Calculated properties

When K2TaAlO6 (P4/mmm) (P4/mmm order with 67% unlike pairs) is calculated with MACE-MPA-0 (machine-learned potential), the configurational energy (Fm-3m ordering taken as zero) is 21.90 meV atom⁻¹. In experiments on unstrained CaMoO4 (powellite, I41/a), the size of the birefringence is 0.011 (at 589 nm). In experiments on unstrained CaMoO4 (powellite, tetragonal, I41/a), the refractive index is 1.974 (at 589 nm). When powellite (calcium molybdenum oxide) (biaxial ε_∥ = +2%, (001) plane) is calculated with PBEsol, the wavenumber of the lowest-lying optical phonon at the Brillouin zone centre (negative if imaginary) is 112.6 cm-1, the one-third of the trace of the high-frequency dielectric tensor is 4.013, the static refractive index n(0) averaged over directions is 2.003 and the optical birefringence (extraordinary minus ordinary) is 0.007. When Sr2LuIn3O8 (R-3m) is calculated with MACE-MPA-0 (machine-learned potential), the elastic stiffness coefficient c44 is 27.54 GPa, the ν_VRH is 0.369, the longitudinal acoustic velocity (polycrystalline average) is 5.049 km/s, the v_t (polycrystal) is 2.303 km/s and the elastic Debye temperature θ_D is 308.0 K. When cesium trichlorocobaltate(II) (CsCoCl3) (P6_3/mmc) is calculated with PBEsol, the magnetic moment per atom is 0.6 μB/atom. We ran PBEsol on rocksalt chromium monocarbide (under biaxial strain of -3% in the (001) plane, other dimensions fixed) (remark: without LO-TO splitting) and found that its top zone-centre optical mode is 592 cm-1. When Sr2ScNbO6 (C2/m) is calculated with HSE06, the average distance from the Sc site to its 6 nearest neighbors is 2.097 Å. We ran r2SCAN on ordered Hf1.5Ti0.5N (Amm2) and found that its maximum distance from Ti to its first-shell neighbors is 2.121 Å. When Cu4NiCd (P4/mmm) is calculated with PBEsol, the volume per atom is 13 A^3/atom. We ran r2SCAN on Ta12Os3Ir (I4/mmm) and found that its DOS near E_F (about ±0.4 eV) is 0.507 states/eV per atom. When ε-dititanium nitride (P4_2/mnm) (under uniaxial strain of -4.5% in the [001] direction, other dimensions fixed) is calculated with WC, the DOS near E_F (about ±0.2 eV) is 0.471 states/eV per atom. We ran rev-vdW-DF2 on VSnPtSe6 (P3m1) and found that its lattice parameter a is 3.721 Å, its cell length c is 16.91 Å, its calculated density is 6.871 g cm⁻³ and its average distance from each atom to its closest neighbor is 2.596 Å. We ran PET-MAD-S 1.6 (machine-learned potential) on ZnHg2SSe2 (Cmc2_1) and found that its wavenumber of the lowest-lying optical phonon at the Brillouin zone centre (negative if imaginary) is 23.61 cm-1. When Ni8AgIn3 (P-6m2) is calculated with HLE17 (remark: doubtful: the average over energy may be far from the value at the Fermi level itself, and can even change the other way), the DOS near E_F (about ±0.4 eV) is 0.720 states/eV per atom. When NbWTi2O8 (C222) is calculated with MACE-MPA-0 (machine-learned potential) (remark: doubtful: it relaxed to a cell whose proportions differ from the given one's by over 8%), the wavenumber of the lowest-lying optical phonon at the Brillouin zone centre (negative if imaginary) is -38.79 cm-1. When BeSnSi2As4 (I-4) is calculated with PBEsol, the ΔH_f is 0.1 eV/atom. When Ga3AsTe3 (R3m) is calculated with HSE06, the theoretical band gap is 0.0 eV. We ran MACE-MPA-0 (machine-learned potential) on CoPd2AuIn2 (P-4m2) and found that its wavenumber of the lowest-lying optical phonon at the Brillouin zone centre (negative if imaginary) is 39.29 cm-1. We ran HSE06 on WCo4Pd4 (Cm) and found that its theoretical band gap is 0.0 eV. When Sb2Ga2Se3Te3 (P2/m) (shear strain of +1.8% between the [010] and [100] directions) is calculated with HSE06+D3(BJ), the theoretical band gap is 0.0 eV. When Y3NbO7 (Pnma) (on the lattice of La3NbO7) is calculated with HSE06, the theoretical band gap is 4.4 eV. When InGa2AlAs4 (Pm) (-1.5% uniaxial strain along [100]) is calculated with r2SCAN, the maximum distance from Ga to its first-shell neighbors is 2.502 Å. Experimentally, Nb (Im-3m) has a volume of 17.98 Å³/atom (diffraction). We ran GFN1-xTB (tight binding) on Nb (Fd-3m) and found that its volume per atom is 21 A^3/atom. When Na2LiAu3C6 (R32) is calculated with HSE06, the theoretical minimum direct band gap is 2.973 eV and the median optical transition energy is 6.441 eV. We ran r2SCAN+rVV10 on O1-nickel(IV) oxide (P-3m1) (starting from the C2/m structure) and found that its energy relative to the P-3m1 phase is 0.00 meV atom⁻¹. When Nb4Se3S5 (Cm) (Cm order with 50% unlike pairs) is calculated with r2SCAN+D3(BJ), the calculated density is 5.215 g cm⁻³, the average distance from each atom to its closest neighbor is 2.500 Å, the lattice parameter a is 11.82 Å, the b lattice parameter is 6.834 Å, the cell length c is 6.063 Å and the conventional-cell β is 90.29 degrees. Measurements on unstrained CdTe (F-43m) find a band gap of 1.4 eV (298 K, direct). When rocksalt cadmium(II) telluride (Fm-3m) (biaxial ε_∥ = -0.75%, (111) plane) is calculated with HSE06, the theoretical band gap is 0.0 eV. When Ga2AlSb2As (C222_1) is calculated with HSE06@PBE, the theoretical minimum direct band gap is 1.011 eV. When K2NiF4-type Ca2SiO4 (I4/mmm) is calculated with PBEsol, the m_h* (harmonic average over directions) is 1.114 mₑ. We ran HSE06 on Ca2ZnO3 (Immm) and found that its theoretical minimum direct band gap is 4.667 eV, its Hill-averaged shear modulus G_H is 45.33 GPa, its Young's modulus (Voigt–Reuss–Hill average) is 121.8 GPa, its ν_VRH is 0.343, its longitudinal acoustic velocity (polycrystalline average) is 6.629 km/s and its v_t (polycrystal) is 3.239 km/s. We ran r2SCAN on TaMoIr6 (P-6m2) and found that its theoretical band gap is 0.0 eV. We ran SevenNet-l3i5 (machine-learned potential) on HfTa2SiC4 (R3m) (remark: without LO-TO splitting) and found that its top zone-centre optical mode is 685 cm-1. When SiPd2 (I4/mmm) (shear strain of +1.12% between the [100] and [001] directions) is calculated with SCAN, the DOS near E_F (about ±0.2 eV) is 0.334 states/eV per atom.